{"formula": "In4NPAs2", "sg": "R3m", "xc": "PET-MAD-S 1.6 (machine-learned potential)", "elastic constant C44 [GPa]": 25.31}
{"formula": "Li2InAlSe4", "sg": "I-4", "xc": "PET-MAD-S 1.6 (machine-learned potential)", "elastic constant C44 [GPa]": 26.26, "Poisson's ratio (Hill average)": 0.289, "longitudinal speed of sound in a polycrystal [km/s]": 3.871, "transverse speed of sound in a polycrystal [km/s]": 2.110, "elastic Debye temperature [K]": 240.4}
{"formula": "wurtzite SnC", "xc": "PET-OMat-S (machine-learned potential)", "elastic constant C44 [GPa]": 79.31}
{"formula": "Pb₂SnSe₃", "sg": "P3̄m1, #164", "case": "on the lattice of Pb2SnS3", "xc": "SevenNet-0 (machine-learned potential)", "elastic constant C44 [GPa]": 47.12, "Poisson's ratio (Hill average)": 0.364, "longitudinal speed of sound in a polycrystal [km/s]": 3.509, "transverse speed of sound in a polycrystal [km/s]": 1.621, "elastic Debye temperature [K]": 182.6}
{"formula": "fcc In", "xc": "DFT-PBE", "elastic constant C44 [GPa]": 8.21, "Poisson's ratio (Hill average)": 0.458, "measured": "In (I4/mmm): Poisson's ratio 0.45 (polycrystal, ultrasonic pulse-echo)"}
{"formula": "rhombohedral NaAsF₆", "sg": "R3̄, #148", "xc": "DFT (LDA)", "remark": "doubtful: the cell is unstable against strain in DFT", "elastic constant C44 [GPa]": 20.13, "Poisson's ratio (Hill average)": 0.346, "longitudinal speed of sound in a polycrystal [km/s]": 3.888, "transverse speed of sound in a polycrystal [km/s]": 1.888, "elastic Debye temperature [K]": 283.0}
{"formula": "Ga₂Al₄NP₅", "sg": "P3m1, #156", "xc": "GFN1-xTB (tight binding)", "elastic constant C44 [GPa]": 29.45}
{"formula": "β-Sn₃N₄", "sg": "P6₃/m, #176", "xc": "MACE-MPA-0 (machine-learned potential)", "elastic constant C44 [GPa]": 27.86, "Poisson's ratio (Hill average)": 0.370, "Vickers hardness (empirical estimate) [GPa]": 5.525, "longitudinal speed of sound in a polycrystal [km/s]": 5.562, "transverse speed of sound in a polycrystal [km/s]": 2.528, "elastic Debye temperature [K]": 329.5, "measured": "Sn3N4 (Fd-3m): Vickers hardness 11 GPa (load 1 N)"}
{"formula": "Ti₃VC₂N₂", "sg": "R3̄m, #166", "xc": "GFN1-xTB (tight binding)", "elastic constant C44 [GPa]": 115.0}
{"formula": "In₃GaAl₃Sb₇", "sg": "R3m, #160", "xc": "MACE-MPA-0 (machine-learned potential)", "elastic constant C44 [GPa]": 17.62}
{"formula": "CuRhAl₂", "sg": "P4/mmm, #123", "xc": "PET-OMat-S (machine-learned potential)", "elastic constant C44 [GPa]": 100.7, "Poisson's ratio (Hill average)": 0.350, "longitudinal speed of sound in a polycrystal [km/s]": 5.638, "transverse speed of sound in a polycrystal [km/s]": 2.705, "elastic Debye temperature [K]": 381.0}
{"formula": "TiNbSi2", "sg": "P4/mmm", "xc": "PET-MAD-S 1.6 (machine-learned potential)", "elastic constant C44 [GPa]": 13.96, "Poisson's ratio (Hill average)": 0.336}
{"formula": "NiRhCo₂", "sg": "P3m1, #156", "xc": "SevenNet-l3i5 (machine-learned potential)", "elastic constant C44 [GPa]": 66.00, "Poisson's ratio (Hill average)": 0.346, "longitudinal speed of sound in a polycrystal [km/s]": 5.814, "transverse speed of sound in a polycrystal [km/s]": 2.818, "elastic Debye temperature [K]": 412.8}
{"formula": "VAlN", "sg": "P4/nmm", "xc": "PET-MAD-S 1.6 (machine-learned potential)", "elastic constant C44 [GPa]": 29.43}
{"formula": "ZrGeO₄", "sg": "I4̄m2, #119", "xc": "rigid-ion Morse (force field)", "remark": "doubtful: it relaxed to a cell whose proportions differ from the given one's by over 8%", "elastic constant C44 [GPa]": 60.75, "Poisson's ratio (Hill average)": 0.331, "longitudinal speed of sound in a polycrystal [km/s]": 7.997, "transverse speed of sound in a polycrystal [km/s]": 4.020, "elastic Debye temperature [K]": 581.1}
{"formula": "MnNi₂", "sg": "I4/mmm, #139", "xc": "SevenNet-l3i5 (machine-learned potential)", "remark": "not the ground state", "elastic constant C44 [GPa]": 148.6}
{"formula": "Ga₂PSb", "sg": "P4̄m2, #115", "xc": "SevenNet-0 (machine-learned potential)", "elastic constant C44 [GPa]": 21.47, "Poisson's ratio (Hill average)": 0.338, "Vickers hardness (empirical estimate) [GPa]": 2.954, "longitudinal speed of sound in a polycrystal [km/s]": 4.035, "transverse speed of sound in a polycrystal [km/s]": 1.998, "elastic Debye temperature [K]": 229.1}
{"formula": "GaRu₂Al", "sg": "Fm3̄m, #225", "case": "on the lattice of GaNi2Al", "xc": "DFT-PBEsol", "elastic constant C44 [GPa]": 205.4, "Poisson's ratio (Hill average)": 0.309, "longitudinal speed of sound in a polycrystal [km/s]": 7.505, "transverse speed of sound in a polycrystal [km/s]": 3.943, "elastic Debye temperature [K]": 577.2}
{"formula": "CaFeCO2", "sg": "P4/mmm", "xc": "SevenNet-0 (machine-learned potential)", "elastic constant C44 [GPa]": 35.61}
{"formula": "CsSnCl₃", "sg": "Pm3̄m, #221", "case": "on the lattice of CsGeCl3", "xc": "RPBE", "elastic constant C44 [GPa]": 6.47, "Poisson's ratio (Hill average)": 0.342}
{"formula": "Cd5SeTe4", "sg": "R3m", "xc": "bond-order (force field)", "elastic constant C44 [GPa]": 15.43}
{"formula": "CGeSi₁₄", "sg": "P4̄m2, #115", "xc": "PET-OMat-S (machine-learned potential)", "elastic constant C44 [GPa]": 74.49, "Poisson's ratio (Hill average)": 0.224, "Vickers hardness (empirical estimate) [GPa]": 9.298, "longitudinal speed of sound in a polycrystal [km/s]": 8.149, "transverse speed of sound in a polycrystal [km/s]": 4.860, "elastic Debye temperature [K]": 600.0}
{"formula": "Pb5S2Se3", "sg": "R-3m", "xc": "PET-OMat-S (machine-learned potential)", "elastic constant C44 [GPa]": 37.79}
{"formula": "AuAl₅S₈", "sg": "F4̄3m, #216", "xc": "DFT-PBE", "elastic constant C44 [GPa]": 49.37, "Poisson's ratio (Hill average)": 0.328, "longitudinal speed of sound in a polycrystal [km/s]": 5.978, "transverse speed of sound in a polycrystal [km/s]": 3.024, "elastic Debye temperature [K]": 379.2}
{"formula": "NaBiSe2", "sg": "R-3m", "xc": "SevenNet-l3i5+D3(BJ) (machine-learned potential)", "elastic constant C44 [GPa]": 21.63, "Poisson's ratio (Hill average)": 0.288, "longitudinal speed of sound in a polycrystal [km/s]": 3.208, "transverse speed of sound in a polycrystal [km/s]": 1.751, "elastic Debye temperature [K]": 196.4}
{"formula": "BaLa₂Zr", "sg": "P6̄m2, #187", "xc": "PET-OMat-S (machine-learned potential)", "elastic constant C44 [GPa]": 7.74, "Poisson's ratio (Hill average)": 0.343, "longitudinal speed of sound in a polycrystal [km/s]": 2.340, "transverse speed of sound in a polycrystal [km/s]": 1.143, "elastic Debye temperature [K]": 115.5}
{"formula": "Ir", "xc": "DFT (r2SCAN)", "elastic constant C44 [GPa]": 273.0, "Poisson's ratio (Hill average)": 0.242, "longitudinal speed of sound in a polycrystal [km/s]": 5.574, "transverse speed of sound in a polycrystal [km/s]": 3.250, "elastic Debye temperature [K]": 442.3, "measured": "C44 256 GPa (single crystal, 300 K), Poisson's ratio 0.2495 (298 K, quasi-isotropic), longitudinal speed of sound 5.32 km/s (polycrystal), transverse speed of sound 3.042 km/s (polycrystal, 293 K), Debye temperature 420 K (low-temperature value)"}
{"formula": "CSi5", "sg": "P3m1", "xc": "GFN1-xTB (tight binding)", "elastic constant C44 [GPa]": 45.30}
{"formula": "InGa₃AlSb₅", "sg": "R3m, #160", "xc": "DFT-PBE", "elastic constant C44 [GPa]": 23.12, "Poisson's ratio (Hill average)": 0.256, "Vickers hardness (empirical estimate) [GPa]": 3.817, "longitudinal speed of sound in a polycrystal [km/s]": 3.895, "transverse speed of sound in a polycrystal [km/s]": 2.230, "elastic Debye temperature [K]": 233.9}
{"formula": "InGaSb₂", "sg": "P3m1, #156", "xc": "DFT-PBEsol", "elastic constant C44 [GPa]": 19.78}
{"formula": "Zn₃S₂Te", "sg": "P3m1, #156", "xc": "PET-OMAD-S (machine-learned potential)", "elastic constant C44 [GPa]": 22.82}
{"formula": "Cd₂Zn₂S₃Se", "sg": "P3m1, #156", "xc": "PET-OMat-S (machine-learned potential)", "elastic constant C44 [GPa]": 19.67, "Poisson's ratio (Hill average)": 0.324, "longitudinal speed of sound in a polycrystal [km/s]": 4.334, "transverse speed of sound in a polycrystal [km/s]": 2.211, "elastic Debye temperature [K]": 255.6}